First-principles data

Calculations on HfBe₂ (P6/mmm, #191) with LDA (VWN) yield a near-Fermi-level density of states (DOS, window half-width ≈ 0.2 eV) of 0.558 states/eV per atom and a Fermi velocity averaged over the Fermi surface of 4.760 10⁵ m/s. With r2SCAN, we obtain for CaMg₂Zn₃ (P4/mmm, #123) an E_f of -0.14 eV/atom. With HISS, we obtain for moganite (SiO₂) (+1.5% biaxial strain in the (010) plane) a calculated minimum vertical band gap of 8.952 eV. When unstrained SiO2 (P42/mnm) is measured, the optical gap is 8.75 eV (single crystal, 290 K, optical absorption threshold). Calculations on PdSn₂ (Pnnm, #58) with r2SCAN yield a volume of 22.6 Å^3/atom. In the lab, PdSn2 (I41/acd) shows a volume of 21.37 Å³/atom (diffraction).